Calculated properties

Crystal  Space group  System  Method  Remark  Volume [Å³ per atom]  experiment
rhombohedral Al4PSb3  R3m, #160  -  SevenNet-l3i5 (machine-learned potential)  -  27.7  -
tetragonal PbPd5As  P4/mmm, #123  -  r2SCAN+rVV10  -  16.6  -
trigonal Mn2SrO8  P-3m1, #164  -  r2SCAN+D3(BJ)  -  15.2  -
MnRh4CuGa2  P4/mmm  -  GGA-PBEsol  -  13.1  -
monoclinic Zn2Cd3STe4  Cm, #8  -  HSE  -  30.5  -
monoclinic GaAl3Ir2Zr2  Cm, #8  (010)-plane biaxial strain: +3%  GGA-PBEsol  -  17.1  -
tetragonal SnZnTi6  P4/mmm, #123  -1% [001] uniaxial strain  MACE-MPA-0 (machine-learned potential)  -  17.1  -
triclinic C4H9NO2Se  P-1, #2  under an applied pressure of 1.5 GPa  PET-OMat-S+D3(BJ) (machine-learned potential)  -  8.3  -
tetragonal SrC4O4  I4_1/amd, #141  -  MACE-MPA-0 (machine-learned potential)  -  15.7  -
tetragonal ZrCuF6  I4/m, #87  -  MACE-MPA-0 (machine-learned potential)  -  17.1  -
monoclinic HgPbSSe  P2/m, #10  -  PET-OMAD-S (machine-learned potential)  -  24.2  -
tetragonal Sn3SeTe2  I4/mmm, #139  +1% [001] uniaxial strain  GGA-PBEsol  -  29.8  -
hexagonal VMo3S8  P-6m2, #187  under an applied pressure of 3 GPa  rev-vdW-DF2  -  16.7  -
orthorhombic Sc4CSeS2  Cmmm, #65  -  PET-OMAD-S (machine-learned potential)  -  16.5  -
rhombohedral GeSi3C3  R3m, #160  -  SevenNet-0 (machine-learned potential)  -  11.6  -
triclinic C14H12Cl6Si2  P-1, #2  -  rVV10  doubtful: the cell isn't fully relaxed  13.0  volume = 13.78 Å³/atom (293 K, diffraction)
TaNbWMo  P-43m  -  PET-OMat-S (machine-learned potential)  -  17.0  -
rhombohedral Bi2Se2Te  R3m, #160  (0001)-plane biaxial strain: +1%  CHGNet 0.3.0+D3(BJ) (machine-learned potential)  doubtful: it relaxed to a cell whose proportions differ from the given one's by over 8%  29.5  unstrained Bi2Se2Te (R-3m): volume = 29.43 Å³/atom (diffraction)
orthorhombic Sn2Ge5Si  Pmm2, #25  -  vdW-DF2  -  29.6  -
orthorhombic CdCu2SiS4  Ama2, #40  -  r²SCAN  -  20.0  CdCu2SiS4 (Pmn21): volume = 19.24 Å³/atom (diffraction)
rhombohedral GaTlSeTe  R3m, #160  -  rVV10  -  31.8  -
orthorhombic In2La2Ge  Cmcm, #63  -  GGA-PBEsol  -  27.7  -
pyrochlore Sn2Bi2O7  Fd-3m, #227  (110)-plane biaxial strain: -2%  HSE  -  13.3  -
tetragonal PdTa5  P4/mmm, #123  -  PET-OMAD-S (machine-learned potential)  -  17.2  -
triclinic InPbCsBr5Cl  P1, #1  under an applied pressure of 3 GPa  MACE-MPA-0 (machine-learned potential)  -  30.9  -
trigonal SnLi2F6  P321, #150  (10-10)-plane biaxial strain: +1%  HSE  -  11.8  -
trigonal Al3Ga3P4N2  P3m1, #156  -  GGA-PBEsol  -  16.8  -
Sc3PO2  C2/c  -  GGA-PBEsol  -  13.3  -
HfZrTi2O8  P-42m  -  r²SCAN  -  10.5  -
Mo3Nb  Cmcm  -  r²SCAN  -  16.2  -
tetragonal In5AgCu3  I-4m2, #119  -  PET-OMat-S (machine-learned potential)  -  20.9  -
rhombohedral AuLiKAs  R3m, #160  -  mBEEF  -  25.0  -